{"formula": "AuHg₃O₂", "sg": "No. 51", "xc": "PBE+D3(BJ)", "V/N [A^3/atom]": 19}
{"formula": "Zr₂SnPtS₈", "sg": "No. 12", "xc": "SevenNet-0+D3(BJ) (machine-learned potential)", "V/N [A^3/atom]": 21}
{"formula": "BaCd", "sg": "No. 221", "xc": "DFT (LDA)", "V/N [A^3/atom]": 34}
{"formula": "Si₃GeO₈", "sg": "No. 156", "xc": "rigid-ion Morse (force field)", "V/N [A^3/atom]": 18}
{"formula": "B₂AsSb", "sg": "No. 160", "xc": "MACE-MPA-0 (machine-learned potential)", "V/N [A^3/atom]": 16}
{"formula": "awaruite (FeNi₃)", "xc": "SevenNet-l3i5 (machine-learned potential)", "V/N [A^3/atom]": 11, "measured": "volume 11.14 Å³/atom (diffraction)"}
{"formula": "PdZnAl₄", "sg": "No. 166", "xc": "DFT-PBEsol", "V/N [A^3/atom]": 17}
{"formula": "Co2Pd3PtNi2", "sg": "Amm2", "xc": "DFT-PBEsol", "V/N [A^3/atom]": 13}
{"formula": "Ta3NbV2N6", "sg": "P3", "xc": "DFT-PBE", "V/N [A^3/atom]": 11}
{"formula": "CoRh3Ag2Cu2", "sg": "P1", "xc": "DFT-PBEsol", "V/N [A^3/atom]": 14}
{"formula": "Ba₂CdAs₂", "sg": "No. 36", "xc": "DFT-PBEsol", "V/N [A^3/atom]": 31, "measured": "volume 32.18 Å³/atom (150 K, diffraction)"}
{"formula": "InGaAl₂N₄", "sg": "No. 82", "xc": "DFT-PBE", "V/N [A^3/atom]": 12}
{"formula": "CuPt-ordered Ga₂PAs", "sg": "No. 160", "xc": "revPBE", "V/N [A^3/atom]": 23}
{"formula": "CoNiSi₄", "sg": "No. 166", "xc": "DFT-PBEsol", "V/N [A^3/atom]": 13}
{"formula": "HfWCN", "sg": "No. 156", "xc": "MACE-MPA-0 (machine-learned potential)", "V/N [A^3/atom]": 11}
{"formula": "Al₂AsSb", "sg": "No. 156", "xc": "DFT-PBEsol", "V/N [A^3/atom]": 26}
{"formula": "ReRu3", "sg": "P63/mmc", "xc": "SevenNet-0 (machine-learned potential)", "V/N [A^3/atom]": 14}
{"formula": "CuScAsCl", "sg": "R3m", "xc": "DFT (LDA)", "V/N [A^3/atom]": 21}
{"formula": "MgZnO₂", "sg": "No. 40", "xc": "MACE-MPA-0 (machine-learned potential)", "V/N [A^3/atom]": 13}
{"formula": "Cd3Br2Cl4", "sg": "P-1", "xc": "PBE+D3(BJ)", "V/N [A^3/atom]": 27}
{"formula": "Co₂ZrSi₂", "sg": "No. 139", "xc": "DFT-PBEsol", "V/N [A^3/atom]": 13}
{"formula": "Pt₆CoNiSi₈", "sg": "No. 8", "xc": "DFT-PBEsol", "V/N [A^3/atom]": 14}
{"formula": "Y₂ScInN₄", "sg": "No. 119", "xc": "DFT-r2SCAN", "V/N [A^3/atom]": 13}
{"formula": "alumotantite (aluminum orthotantalate)", "xc": "SevenNet-0 (machine-learned potential)", "V/N [A^3/atom]": 10, "measured": "volume 10.06 Å³/atom (diffraction)"}
{"formula": "W₅Mo₂", "sg": "No. 12", "xc": "DFT-PBE", "V/N [A^3/atom]": 16}
{"formula": "ZrSnS4", "sg": "Imma", "xc": "DFT-PBEsol", "V/N [A^3/atom]": 23}
{"formula": "dilithium cyanamide", "sg": "No. 139", "xc": "MACE-MPA-0 (machine-learned potential)", "V/N [A^3/atom]": 12, "measured": "volume 11.78 Å³/atom (diffraction)"}
{"formula": "Cs3CdPb2F9", "sg": "P-3m1", "xc": "DFT-PBEsol", "V/N [A^3/atom]": 21}
{"formula": "zinc-blende cadmium monosulfide", "xc": "DFT (LDA)", "V/N [A^3/atom]": 24, "measured": "volume 24.81 Å³/atom (diffraction)"}
{"formula": "alpha-MoO3", "sg": "Pnma", "xc": "optB88-vdW", "V/N [A^3/atom]": 13, "measured": "volume 12.68 Å³/atom (293 K, diffraction)"}
{"formula": "Ta₈BC₃", "sg": "No. 89", "xc": "DFT-PBEsol", "V/N [A^3/atom]": 13}
{"formula": "NbAs2", "sg": "C2/m", "xc": "PET-MAD-S 1.6 (machine-learned potential)", "V/N [A^3/atom]": 18, "measured": "volume 18.01 Å³/atom (295 K, diffraction)"}